PBEsol gives the (112̄0) face of PbSnSTe (space group R3m, #160) (4.3 Å film) a CBM depth below vacuum of 3.5 eV. optB88-vdW gives a two-dimensional (2D) nanosheet of Mg₃ICl₅ (space group P31m, #157) (2 layers) (remark: doubtful) a CBM depth below vacuum of 2.8 eV. r2SCAN gives a two-dimensional (2D) nanosheet of Ge₂Al₂Se₅ (space group P3̄m1, #164) (1 layer) a CBM depth below vacuum of 5.2 eV. PBEsol predicts that the (010) face of InGaN₂ (space group Pmc2₁, #26) (11.8 Å film) has a CBM depth below vacuum of 4.7 eV. r2SCAN+rVV10 predicts that a two-dimensional (2D) nanosheet of rucklidgeite (PbBi₂Te₄) (2 layers) has a CBM depth below vacuum of 4.3 eV. r2SCAN+rVV10 predicts that a two-dimensional (2D) nanosheet of Bi₃SbTe₆ (space group Cm, #8) (2 layers) (remark: doubtful) has a CBM depth below vacuum of 4.4 eV. PBEsol predicts that the (110) surface of Cd3SeS2 (space group Cmc21) (6.3 Å film) has a CBM depth below vacuum of 4.1 eV. PBE gives the (010) face of NaLiS₂ (space group C2/m, #12) (11.4 Å film) a CBM depth below vacuum of 3.6 eV. r2SCAN gives the (010) surface of Ge2SeTe (space group Cm) (4.0 Å film) a CBM depth below vacuum of 4.0 eV. LDA predicts that the (11-20) surface of GaAlAsSb (space group R3m) (8.4 Å film) has a CBM depth below vacuum of 4.2 eV. HSEsol gives the (100) face of AgCuO (space group P4₃22, #95) (8.8 Å film) a CBM depth below vacuum of 5.6 eV. LDA gives the (112̄0) face of Cd₂ZnTe₃ (space group P3m1, #156) (9.2 Å film) a CBM depth below vacuum of 4.1 eV. LDA predicts that a sheet of Ge2SSe (space group P21/m) (2 layers) has a CBM depth below vacuum of 3.9 eV. PBEsol gives the (100) face of GeSi₅ (space group I4̄m2, #119) (7.8 Å film, hydrogen-capped) a CBM depth below vacuum of 3.6 eV. PBE gives the (110) face of cubic InP (space group F4̄3m, #216) (12.6 Å film) a CBM depth below vacuum of 4.2 eV. When it is measured, the electron affinity is 4.4 eV ((110) face, derived from the photoelectric threshold). r2SCAN+D4 predicts that the (001) face of alpha-cristobalite SiO₂ (space group P4₃2₁2, #96) (5.3 Å film) has a CBM depth below vacuum of 4.1 eV. When SiO2 (phase not stated) is measured, the electron affinity is 0.9 eV. PBEsol gives a two-dimensional (2D) nanosheet of BN (space group P6̄m2, #187) (2 layers) (remark: doubtful) a CBM depth below vacuum of 1.6 eV. Experiment gives BN (cubic, F-43m) an electron affinity of -0.3 eV. HSE06 predicts that the (100) face of KGaF₄ (space group I4̄m2, #119) (14.9 Å film) has a CBM depth below vacuum of 3.2 eV. PBEsol gives a two-dimensional (2D) nanosheet of Ge₂S₃Se (remark: doubtful) a CBM depth below vacuum of 5.7 eV. LDA predicts that a (112̄0) slab of InGaAlAs₃ (about 8 Å thick (on the ordered crystal's own axes)) has a CBM depth below vacuum of 4.3 eV. HSE06 gives the (100) surface of LiGaO2 (space group Pna21) (8.1 Å film) a CBM depth below vacuum of 3.2 eV. PBEsol gives the (010) face of orthorhombic MgGeN₂ (space group Pna2₁, #33) (6.6 Å film) a CBM depth below vacuum of 3.4 eV. HSE06@PBE predicts that the (112̄0) face of YLuO₃ (space group P3m1, #156) (7.2 Å film) has a CBM depth below vacuum of 1.4 eV. PBEsol predicts that a two-dimensional (2D) nanosheet of GaTe has a CBM depth below vacuum of 4.0 eV.